Within DFT (PBEsol), LaCuSe$_2$ (lanthanum copper selenide) (R$\bar{3}$m) (remark: without LO-TO splitting) is found to have a maximum zone-center phonon frequency (no LO-TO splitting) of 325 cm^-1.
Within PET-OMat-S (machine-learned potential), half-Heusler CoSnTa (remark: without LO-TO splitting) is found to have a maximum zone-center phonon frequency (no LO-TO splitting) of 246 cm^-1.
Within DFT (PBEsol), rock-salt NbC (Fm-3m) (remark: without LO-TO splitting) is found to have a maximum zone-center phonon frequency (no LO-TO splitting) of 543 cm^-1. Measurements on NbC (Fm-3m) find a zone-centre TO phonon of 17 THz (zone-centre optical mode, TO and LO not distinguished).
Within PET-MAD-S 1.6 (machine-learned potential), AuCuGe$_2$ (gold copper germanide) (P$\bar{3}$m1) (remark: without LO-TO splitting) is found to have a maximum zone-center phonon frequency (no LO-TO splitting) of 244 cm^-1.
Within PET-OMAD-S (machine-learned potential), rocksalt CaSe (remark: without LO-TO splitting) is found to have a maximum zone-center phonon frequency (no LO-TO splitting) of 179 cm^-1. In experiments on it, the highest zone-centre phonon is 168 cm⁻¹ (single crystal, infrared reflection).
Within DFT (PBEsol), half-Heusler HfNiSn (F$\bar{4}$3m) (under biaxial strain of +2.4% in the (001) plane) (remark: without LO-TO splitting) is found to have a maximum zone-center phonon frequency (no LO-TO splitting) of 217 cm^-1.
In$_3$GaAs$_4$ (indium gallium arsenide) (P$\bar{4}$m2) was studied in PET-OMAD-S (machine-learned potential) (remark: without LO-TO splitting), where its maximum zone-center phonon frequency (no LO-TO splitting) equals 237 cm^-1.
B2 AgSc (uniaxial [001] strain of +3%) was studied in DFT (PBEsol) (remark: without LO-TO splitting), where its maximum zone-center phonon frequency (no LO-TO splitting) equals 167 cm^-1.